Calculated properties

With DFT-HSE06, we obtain for an iron dopant on a gallium site (Fe_{Ga}) in orthorhombic ordered Ga0.5Al0.5As0.5Sb0.5 (Pmm2, No. 25) (doped with 12.5% iron) a largest spin moment on one atom of 3.252 μB. With rVV10, we obtain for rhombohedral chromium silicon tritelluride (R-3, No. 148) a largest spin moment on one atom of 3.005 μB. Experimentally, it has an ordered moment of 2.8 μB (rhombohedral van der Waals layered, single crystal, for Cr, 2 K, isothermal magnetization). With HSE03, we obtain for the cubic europium sulphide(110) surface (Fm-3m, No. 225) (6.1 Å slab) a largest spin moment on one atom of 6.739 μB. Calculations on calcite-type nickelous carbonate with PW91 yield a largest spin moment on one atom of 1.530 μB. When it is measured, the ordered moment is 1.9 μB (for Ni, at 4.5 K, by neutron diffraction, on a powder). Calculations on the trigonal EuGaAl2As(11-20) surface (P3m1, No. 156) (6.3 Å slab) with DFT-PBEsol yield a largest spin moment on one atom of 6.759 μB. With rev-vdW-DF2, we obtain for a sheet of RuFeCl6 (R3) (2 layers) (remark: doubtful) a largest spin moment on one atom of 3.704 μB. With DFT-r2SCAN, we obtain for tetragonal Sr2RuSnO6 (I4/m, No. 87) (remark: not the ground state) a largest spin moment on one atom of 1.161 μB. Calculations on a two-dimensional crystal of monoclinic CoNiBr4 (C2/m, No. 12) (2 monolayers) with DFT (LDA) yield a largest spin moment on one atom of 2.264 μB. With DFT (LDA), we obtain for monoclinic ordered Mg0.5Zn0.5VF5 (C2, No. 5) a largest spin moment on one atom of 1.712 μB. Calculations on tetragonal PrSbTe (P4/nmm, No. 129) with DFT-HSE06 yield a largest spin moment on one atom of 1.907 μB. Calculations on the (100) surface of RhCuF8 (Imm2) (6.2 Å film) with DFT (LDA) yield a largest spin moment on one atom of 0.696 μB. Calculations on rhombohedral neodymium gallium oxide (R-3c, No. 167) with r²SCAN+rVV10 yield a largest spin moment on one atom of 2.675 μB. Experiment gives NdGaO3 (Pnma) an ordered moment of 1.1 μB (for Nd, powder neutron diffraction). Calculations on tetragonal Tl2FeGeTe4 (I-42m, No. 121) with DFT-PBEsol yield a largest spin moment on one atom of 3.115 μB. With PBEsol+U, we obtain for Sb2FeGaO6 (R3) a largest spin moment on one atom of 4.171 μB. Calculations on monoclinic MnTaO4 (C2/m, No. 12) with DFT-PBE yield a largest spin moment on one atom of 3.619 μB. With DFT-r2SCAN, we obtain for M'-dysprosium orthotantalate (remark: not the ground state) a largest spin moment on one atom of 4.919 μB. Calculations on monoclinic Ti3VO8 (Pm, No. 6) with DFT (LDA) yield a largest spin moment on one atom of 0.965 μB. Calculations on the rhombohedral CdMnSeTe(11-20) surface (R3m, No. 160) (4.4 Å slab) with DFT-PBEsol (remark: not the ground state) yield a largest spin moment on one atom of 4.179 μB. With DFT-PBEsol, we obtain for trigonal manganese(II) metaphosphate (P-31m, No. 162) a largest spin moment on one atom of 4.430 μB. With PBE+U, we obtain for rutile-type manganous fluoride a largest spin moment on one atom of 4.673 μB. In experiments on it, the ordered moment is 5 μB (rutile, for Mn). Calculations on NaLiMn2S4 (Pmm2) with DFT-PBE (remark: not the ground state) yield a largest spin moment on one atom of 3.754 μB. With DFT-PBE, we obtain for the delafossite silver chromium dioxide(10-10) surface (4.4 Å slab) (remark: not the ground state) a largest spin moment on one atom of 3.384 μB. With DFT (LDA), we obtain for a neutral S vacancy (site 3 of 3) in Mo2S3Te (P3m1) (24-atom cell) a largest spin moment on one atom of 0.000 μB. With DFT-PBEsol, we obtain for a cobalt dopant on a silver site (Co_{Ag}) in tetragonal RbAgO (I4/mmm, No. 139) (1-in-12 replacement) a largest spin moment on one atom of 1.763 μB. Calculations on Sb substituting for S in CsCrS2 (R-3m) (1 in 14) with DFT-r2SCAN yield a largest spin moment on one atom of 2.898 μB. Calculations on an iron dopant on a ruthenium site (Fe_{Ru}) in a sheet of RuOCl2 (biaxial strain ε∥ = -1%, Fe doping level 11.1%) with DFT-PBE yield a largest spin moment on one atom of 2.778 μB. Calculations on a neutral aluminum vacancy defect (Vac_{Al}) in rhombohedral La2FeAlO6 (R-3, No. 148) (supercell size: 40 atoms) with DFT-PBEsol yield a largest spin moment on one atom of 3.585 μB. Calculations on hexagonal Gd2O3 (P-3m1) with WC yield a largest spin moment on one atom of 6.889 μB. Calculations on the tetragonal vanadium difluoride(001) surface (P4_2/mnm, No. 136) (4.9 Å slab) with DFT-PBE yield a largest spin moment on one atom of 2.744 μB. With DFT-PBEsol, we obtain for triclinic ordered Mo0.5W0.5IrO4 (P-1, No. 2) (remark: doubtful) a largest spin moment on one atom of 0.991 μB. Calculations on a two-dimensional crystal of monoclinic MnP2GeSe6 (C2, No. 5) (1L) with rev-vdW-DF2 yield a largest spin moment on one atom of 4.174 μB. Calculations on rhombohedral Mn3SnN (R-3m, No. 166) with DFT-HSE06 yield a largest spin moment on one atom of 3.308 μB. As measured, Mn3SnN (Pm-3m) has an ordered moment of 2.5 μB (powder, for Mn, 250 K, neutron diffraction).